Calculated properties

β-CsCl, at 1.5 GPa
functional: DFT-PBEsol
static relative permittivity: 5.2
observed: CsCl (Pm-3m) at ambient pressure: static permittivity = 7.2 (table mostly at 300 K)

zinc-blende CdS in F$\bar{4}$3m
functional: DFT-PBEsol
remark: doubtful
static relative permittivity: 10.0
observed: CdS (hexagonal, P63mc): static permittivity = 10 (at 1 MHz)

B3 BeS, -3% uniaxial strain along [001], other dimensions held
functional: PBEsol+D3(BJ)-ATM
static relative permittivity: 7.1

GaN, -0.5% uniaxial strain along [0001]
functional: DFT-PBEsol
static relative permittivity: 10.4
observed: unstrained GaN (P63mc): static permittivity = 9 (300 K)

orthorhombic Al$_4$PAs$_2$Sb in Pmm2, +2.4% uniaxial strain along [100]
functional: DFT-PBEsol
remark: doubtful
static relative permittivity: 12.2

ilmenite NaSbO3 in R-3
functional: DFT-PBE
static relative permittivity: 8.1

orthorhombic K$_2$LiSb in Cmcm
functional: DFT-PBE
remark: doubtful
static relative permittivity: 12.5

CuPt-ordered InAlP2 in R3m
functional: DFT-PBEsol
static relative permittivity: 12.0

MgO in Fm-3m, +3% biaxial strain in the (001) plane, other dimensions held
functional: DFT-PBE
static relative permittivity: 14.5
observed: unstrained MgO (cubic, Fm-3m): static permittivity = 9.6

tetragonal LiZnPS$_4$ in I$\bar{4}$, -3% biaxial strain in the (001) plane
functional: DFT-PBEsol
static relative permittivity: 7.6

trigonal K$_3$ClI$_2$ in P$\bar{3}$m1, +2.4% biaxial strain in the (11-20) plane
functional: DFT-r2SCAN
static relative permittivity: 5.5

wurtzite ZnS, -3% uniaxial strain along [11-20], other dimensions held
functional: DFT-PBEsol
static relative permittivity: 8.5
observed: unstrained ZnS (cubic, F-43m): static permittivity = 8.2 (single crystal, free (constant stress))

trigonal Mg$_3$SSe$_2$ in P3m1, -1.5% uniaxial strain along [11-20], other dimensions held
functional: DFT-PBE
static relative permittivity: 7.0

tetragonal Pb$_2$ZrTiO$_6$ in P4mm
functional: DFT-PBEsol
static relative permittivity: 128.5
observed: PbZr0.5Ti0.5O3 (tetragonal perovskite, mainly c-axis oriented, slight rhombohedral content, P4mm): static permittivity = 250 (film, along c, 300 K, LCR meter)

monoclinic TiSi$_2$O$_6$ in C2
functional: DFT-PBEsol
static relative permittivity: 5.6

monoclinic B$_3$Al$_2$Sb$_5$ in C2
functional: DFT-PBE
static relative permittivity: 14.3

LiI in P63mc
functional: DFT-PBE
static relative permittivity: 5.2
observed: LiI (Fm-3m): static permittivity = 16.85

GaAl2SbAs2 in I-4m2, at 6 GPa
functional: DFT-PBE
remark: doubtful
static relative permittivity: 13.0

NaI in Fm-3m
functional: DFT-PBEsol
static relative permittivity: 7.3
observed: static permittivity = 7.28 (NaCl type)

trigonal GaAl$_2$PAs$_2$ in P3m1, at 2 GPa
functional: DFT-PBEsol
static relative permittivity: 12.0

Ge3SiO8 in Cmmm, +1% biaxial strain in the (001) plane
functional: DFT-PBEsol
static relative permittivity: 14.0

orthorhombic Mg$_2$ZnO$_3$ in Pmmm, at 1.5 GPa
functional: DFT-PBEsol
static relative permittivity: 13.3

rhombohedral ordered Sn$_{0.75}$Si$_{0.25}$O$_2$ in R$\bar{3}$, +0.8% biaxial strain in the (0001) plane
functional: DFT-PBEsol
remark: doubtful
static relative permittivity: 26.4

orthorhombic LiC in Immm, -2.25% biaxial strain in the (100) plane, other dimensions held
functional: DFT-PBE
static relative permittivity: 6.0